Calculated properties

With rev-vdW-DF2, we obtain for rocksalt LaP in Fm-3m a lattice constant a of 6.021 Å. As measured, LaP (Fm-3m) has a = 6.01 Å (rock-salt). Calculations on lawsonite (CaAl2Si2O7(OH)2·H2O) in Cmcm with r²SCAN yield a lattice constant a of 5.823 Å, a lattice constant b of 8.824 Å and a lattice constant c of 13.136 Å. As measured, it has a = 5.847, b = 8.79, c = 13.128 Å (295 K, diffraction, on the paper's own axes). Calculations on Fe7C3 in Pnma with HSE06+D3 yield a lattice constant a of 4.692 Å, a lattice constant b of 6.905 Å and a lattice constant c of 11.882 Å. Experimentally, it has a = 4.537, b = 6.892, c = 11.913 Å (diffraction, on the paper's own axes). Calculations on Cu2ZnSnSe4 in I-42m with PBE yield a lattice constant a of 5.761 Å and a lattice constant c of 11.532 Å. Experiment gives it a = 5.681, c = 11.34 Å (stannite, 300 K). Calculations on KH3Se2O6 in Pbcn with r²SCAN yield a lattice constant a of 16.124 Å, a lattice constant b of 6.234 Å and a lattice constant c of 6.336 Å. With rVV10, we obtain for Tl6SI4 in P4/mnc a lattice constant a of 9.254 Å and a lattice constant c of 9.708 Å. When it is measured, a = 9.176, c = 9.588 Å (293 K, diffraction). Calculations on CrOCl in Pmmn with PBE0 yield a lattice constant a of 3.188 Å, a lattice constant b of 3.860 Å and a lattice constant c of 8.718 Å. When CrOCl (Pmmn) is measured, a = 3.179 Å (on the paper's own axes). Calculations on A15 IrNb3 with r²SCAN+rVV10 yield a lattice constant a of 5.136 Å. As measured, it has a = 5.139 Å (A15). With revPBE+D3, we obtain for InRbS2 in C2/c a lattice constant a of 11.078 Å, a lattice constant b of 11.077 Å, a lattice constant c of 15.774 Å and a cell angle β of 100.10 degrees. Measurements on it find a = 11.065, b = 11.064, c = 15.58 Å (single crystal, 153 K, single-crystal X-ray diffraction, on the paper's own axes). Calculations on θ-Al2Cu with r²SCAN yield a lattice constant a of 6.013 Å and a lattice constant c of 4.765 Å. In experiments on it, a = 6.066, c = 4.874 Å (θ (tetragonal)). Calculations on α-CaB4O7 with B3LYP yield a lattice constant a of 7.934 Å, a lattice constant b of 9.913 Å, a lattice constant c of 14.543 Å and a cell angle β of 120.62 degrees. With revPBE, we obtain for Li6Rb5B11O22 in C2 a lattice constant a of 12.012 Å, a lattice constant b of 7.243 Å, a lattice constant c of 14.318 Å and a cell angle β of 108.34 degrees.